| crystal | space group | observed | theory | result |
|---|---|---|---|---|
| Mo₃K₂As₄O₂₀ | C2/c, No. 15 | volume = 14.80 Å³/atom (293 K, diffraction) | r2SCAN meta-GGA | volume 15.0 Å^3/atom |
| Au₃Cu₄Ni | I4/mmm, No. 139 | - | r2SCAN meta-GGA | Ni 3d partial density of states at the Fermi level per eV per Ni atom 0.68; Cu 3d partial density of states at the Fermi level per eV per Cu atom 0.11; Au 5d partial density of states at the Fermi level per eV per Au atom 0.059 |
| BiSnMgLa | Pmmm, No. 47 | - | r²SCAN+rVV10 | spectral extent of optical hyperbolicity 0.00 eV; mean ε2 over 800–2500 nm (interband only, no Drude term) 27 |
| Pd8Au2Ge | C2/m | - | r2SCAN meta-GGA | n(Ge 4p) per atom summed over filled states 2.5; normalized first moment of the occupied Ge 4p projected density of states about EF -4.42 eV |